{"formula": "wurtzite InN", "sg": "P63mc", "xc": "DFT (LDA)", "remark": "without LO-TO splitting", "highest phonon wavenumber at q = 0 (without LO–TO splitting) [1/cm]": 577, "measured": "InN (F-43m): highest zone-centre phonon 457 cm⁻¹ (film, Raman scattering)"}
{"formula": "ZrPdSi2", "sg": "Pmn21", "xc": "PET-OMat-S (machine-learned potential)", "remark": "without LO-TO splitting", "highest phonon wavenumber at q = 0 (without LO–TO splitting) [1/cm]": 349}
{"formula": "PdAuAg₆", "sg": "No. 123", "xc": "SevenNet-0 (machine-learned potential)", "remark": "without LO-TO splitting", "highest phonon wavenumber at q = 0 (without LO–TO splitting) [1/cm]": 156}
{"formula": "rock-salt TiN", "sg": "Fm-3m", "case": "+2% uniaxial strain along [001], other dimensions held", "xc": "GFN1-xTB (tight binding)", "remark": "without LO-TO splitting", "highest phonon wavenumber at q = 0 (without LO–TO splitting) [1/cm]": 281}
{"formula": "K₂TaNbO₆", "sg": "No. 123", "case": "-0.5% (110) biaxial strain", "xc": "PET-MAD-S 1.6 (machine-learned potential)", "remark": "without LO-TO splitting", "highest phonon wavenumber at q = 0 (without LO–TO splitting) [1/cm]": 745}
{"formula": "ZrSiC₂", "sg": "No. 186", "xc": "MACE-MPA-0 (machine-learned potential)", "remark": "without LO-TO splitting", "highest phonon wavenumber at q = 0 (without LO–TO splitting) [1/cm]": 648}
{"formula": "stannite CuZn₂GaS₄", "case": "-1% axial strain in the [001] direction", "xc": "DFT (r2SCAN)", "remark": "without LO-TO splitting", "highest phonon wavenumber at q = 0 (without LO–TO splitting) [1/cm]": 354}
{"formula": "GaAlAs₂", "sg": "No. 156", "xc": "DFT (PBEsol)", "remark": "without LO-TO splitting", "highest phonon wavenumber at q = 0 (without LO–TO splitting) [1/cm]": 354}
{"formula": "GaAl₃As₄", "sg": "No. 38", "case": "+1.5% axial strain in the [100] direction", "xc": "r2SCAN+D3(BJ)-ATM", "remark": "without LO-TO splitting", "highest phonon wavenumber at q = 0 (without LO–TO splitting) [1/cm]": 387}
{"formula": "ZrTiO₄", "sg": "No. 65", "case": "+0.8% (100) biaxial strain", "xc": "DFT (PBEsol)", "remark": "without LO-TO splitting", "highest phonon wavenumber at q = 0 (without LO–TO splitting) [1/cm]": 773, "measured": "unstrained ZrTiO4 (zirconium titanate, Zr/Ti disordered, Pbcn): highest zone-centre phonon 790 cm⁻¹ (powder, Raman spectroscopy)"}
{"formula": "TlGaSeTe", "sg": "No. 187", "xc": "PET-OMat-S+D3(BJ) (machine-learned potential)", "remark": "without LO-TO splitting", "highest phonon wavenumber at q = 0 (without LO–TO splitting) [1/cm]": 271}
{"formula": "Hg2SSe", "sg": "P63mc", "xc": "DFT (PBE)", "remark": "without LO-TO splitting", "highest phonon wavenumber at q = 0 (without LO–TO splitting) [1/cm]": 241}
{"formula": "WMo", "sg": "No. 65", "case": "-3.6% (001) biaxial strain, out-of-plane dimension fixed", "xc": "MACE-MPA-0 (machine-learned potential)", "remark": "without LO-TO splitting", "highest phonon wavenumber at q = 0 (without LO–TO splitting) [1/cm]": 291}
{"formula": "SiGe", "sg": "Pmm2", "case": "+1.6% biaxial strain in the (001) plane", "xc": "DFT (PBE)", "remark": "without LO-TO splitting", "highest phonon wavenumber at q = 0 (without LO–TO splitting) [1/cm]": 446, "measured": "Si0.5Ge0.5 (diamond-type random alloy, Fd-3m): highest zone-centre phonon 490 cm⁻¹ (film, 300 K, Raman scattering)"}
{"formula": "SnSi₃", "sg": "No. 160", "xc": "AM05", "remark": "without LO-TO splitting", "highest phonon wavenumber at q = 0 (without LO–TO splitting) [1/cm]": 471}
{"formula": "Mg6SeTe5", "sg": "Cmmm", "case": "+1.6% biaxial strain in the (001) plane", "xc": "DFT (r2SCAN)", "remark": "without LO-TO splitting", "highest phonon wavenumber at q = 0 (without LO–TO splitting) [1/cm]": 202}
{"formula": "CrB", "sg": "No. 63", "case": "-1% axial strain in the [010] direction", "xc": "DFT (r2SCAN)", "remark": "without LO-TO splitting", "highest phonon wavenumber at q = 0 (without LO–TO splitting) [1/cm]": 836}
{"formula": "MgAgAs-type LuNiSb", "xc": "DFT (r2SCAN)", "remark": "without LO-TO splitting", "highest phonon wavenumber at q = 0 (without LO–TO splitting) [1/cm]": 189}
{"formula": "Sr₂ScNbO₆", "sg": "No. 123", "xc": "SevenNet-l3i5 (machine-learned potential)", "remark": "without LO-TO splitting", "highest phonon wavenumber at q = 0 (without LO–TO splitting) [1/cm]": 756}
{"formula": "AsTaSe4", "sg": "Cmmm", "xc": "MACE-MPA-0 (machine-learned potential)", "remark": "without LO-TO splitting", "highest phonon wavenumber at q = 0 (without LO–TO splitting) [1/cm]": 207}
{"formula": "NiCl₂", "sg": "No. 166", "case": "with the lattice vectors of NiBr₂", "xc": "vdW-DF-C09", "remark": "without LO-TO splitting", "highest phonon wavenumber at q = 0 (without LO–TO splitting) [1/cm]": 254}
{"formula": "Cs₂GeSnBr₂Cl₄", "sg": "No. 139", "xc": "rev-vdW-DF2", "remark": "without LO-TO splitting", "highest phonon wavenumber at q = 0 (without LO–TO splitting) [1/cm]": 232}
{"formula": "CdZnTe₂", "sg": "No. 115", "xc": "DFT (r2SCAN)", "remark": "without LO-TO splitting", "highest phonon wavenumber at q = 0 (without LO–TO splitting) [1/cm]": 168}
{"formula": "Li2TaOsO6", "sg": "R3", "xc": "MACE-MPA-0 (machine-learned potential)", "remark": "without LO-TO splitting", "highest phonon wavenumber at q = 0 (without LO–TO splitting) [1/cm]": 821}